DFT results

Within PBE, rock-salt ZrN is found to have a cell volume per atom of 12.0 Å³ per atom. Experimentally, it has a volume of 11.99 Å³/atom (diffraction).